{"formula": "Pd3Al", "sg": "I4/mmm", "xc": "vdW-DF", "average volume per atom [Å^3/atom]": 16}
{"formula": "Pb3CdSe4", "sg": "P4/mmm", "case": "-4.5% uniaxial strain along [110]", "xc": "PET-MAD-S 1.6 (machine-learned potential)", "average volume per atom [Å^3/atom]": 27}
{"formula": "HgSnSeTe", "sg": "P3m1", "xc": "r2SCAN+rVV10", "average volume per atom [Å^3/atom]": 32}
{"formula": "Pt3Ni3GeSi2", "sg": "I-4m2", "case": "at 8 GPa", "xc": "DFT-r2SCAN", "average volume per atom [Å^3/atom]": 14}
{"formula": "V6RuPd", "sg": "Pm-3", "xc": "DFT-PBEsol", "average volume per atom [Å^3/atom]": 13}
{"formula": "CsCl-type RuGa", "case": "biaxially strained by -1.5% in the (001) plane", "xc": "optB88-vdW", "average volume per atom [Å^3/atom]": 14, "experimental value": "unstrained RuGa (Pm-3m): volume 13.64 Å³/atom (diffraction)"}
{"formula": "In5GaN2As4", "sg": "Cm", "case": "biaxially strained by -2% in the (010) plane", "xc": "DFT-r2SCAN", "average volume per atom [Å^3/atom]": 22}
{"formula": "NiPtTe10", "sg": "C2/m", "case": "biaxially strained by -1% in the (001) plane", "xc": "DFT-PBEsol", "average volume per atom [Å^3/atom]": 27}
{"formula": "orthorhombic NiSi", "sg": "Pnma", "xc": "DFT-PBEsol", "average volume per atom [Å^3/atom]": 12, "experimental value": "volume 12.10 Å³/atom (diffraction)"}
{"formula": "alpha-CO", "sg": "P2_13", "case": "P = 1.5 GPa", "xc": "r2SCAN+D3(BJ)", "average volume per atom [Å^3/atom]": 17}
{"formula": "Ti4WN5", "sg": "I4/mmm", "xc": "DFT-r2SCAN", "average volume per atom [Å^3/atom]": 10}
{"formula": "ST12 Ge", "case": "biaxially strained by +1.5% in the (100) plane", "xc": "PET-OMat-S (machine-learned potential)", "average volume per atom [Å^3/atom]": 22, "experimental value": "unstrained Ge (P43212): volume 20.45 Å³/atom (diffraction)"}